Sr2Cr3As2O2 (I4/mmm): calculated and measured properties

Debye temperature: calculated: r2SCAN 403 K | lab: 320.3 K (tetragonal Sr2Mn3As2O2-type, ceramic, calorimetric, relaxation calorimetry)